CoCuNb in Imma, no. 74
functional: PBEsol
V/N: 13 Å3/atom

Nb2TiWO8 in Cm
functional: r2SCAN
V/N: 13 Å3/atom

P2Sc3 in P4/m, no. 83
functional: PBE
V/N: 19 Å3/atom

Co2Cu4PdPt in P4mm, no. 99, at 10 gigapascals
functional: EAM (force field)
V/N: 12 Å3/atom

fluorite-type strontium difluoride, (001) plane strained biaxially by +1%
functional: MACE-MPA-0 (machine-learned potential)
V/N: 17 Å3/atom
expt.: unstrained SrF2 (Fm-3m): volume 15.54 Å³/atom (diffraction)

hafnium zirconate in Pmmn, no. 59
functional: PBEsol
V/N: 11 Å3/atom

MoW3S8 in Imm2, -3% biaxial strain in the (010) plane
functional: r2SCAN+rVV10
V/N: 17 Å3/atom

Co7Mo3W3 in R3m, no. 160
functional: r2SCAN
remark: doubtful
V/N: 13 Å3/atom

AuIn4 in Ccce, no. 68
functional: r2SCAN
V/N: 25 Å3/atom

Ni4Al2BiSb in Pm, -1% uniaxial strain along [001]
functional: AM05
V/N: 15 Å3/atom

Ga6N5P in Cm, +3% biaxial strain in the (001) plane
functional: PBE
V/N: 14 Å3/atom

half-Heusler PtSbSc
functional: PBE
V/N: 22 Å3/atom

PtSiZr in Pnma, no. 62, (001) plane strained biaxially by +3%
functional: PBEsol
V/N: 17 Å3/atom
expt.: unstrained PtSiZr (Pnma): volume 16.17 Å³/atom (295 K, diffraction)

InAlN2 in P3m1, +3% biaxial strain in the (0001) plane
functional: PBEsol
V/N: 13 Å3/atom

Au2LiMn in Fm-3m, no. 225, at 2 gigapascals
functional: PET-OMat-S (machine-learned potential)
V/N: 16 Å3/atom

Pt in Fm-3m
functional: PBEsol
V/N: 15 Å3/atom
expt.: volume 15.09 Å³/atom (diffraction)

PdAg2Cu3Sn2 in Pm, -0.8% uniaxial strain along [100]
functional: PET-MAD-S 1.6 (machine-learned potential)
V/N: 16 Å3/atom

iron monoaluminide in Pm-3m, no. 221
functional: PBEsol
V/N: 12 Å3/atom
expt.: volume 12.32 Å³/atom (diffraction)

hexagonal trirubidium antimonide in P6_3/mmc, no. 194
functional: CHGNet 0.3.0 (machine-learned potential)
V/N: 50 Å3/atom

SiC in Pmma
functional: PW91
V/N: 11 Å3/atom
expt.: SiC (27-layer polytype, R3m): volume 10.34 Å³/atom (diffraction)

montroydite (HgO) in Pnma
functional: MACE-MPA-0+D3(BJ) (machine-learned potential)
V/N: 17 Å3/atom
expt.: volume 16.07 Å³/atom (diffraction)

AsCdMg2P in P3m1, no. 156, (0001) plane strained biaxially by -1.2%
functional: PBE
V/N: 21 Å3/atom

GeN8Si5 in I-4, no. 82
functional: PBEsol
V/N: 10 Å3/atom

AlB2-type MgB2 in P6/mmm, at 3 GPa
functional: PET-OMAD-S (machine-learned potential)
V/N: 9 Å3/atom
expt.: MgB2 (P6/mmm) at ambient pressure: volume 9.68 Å³/atom (diffraction)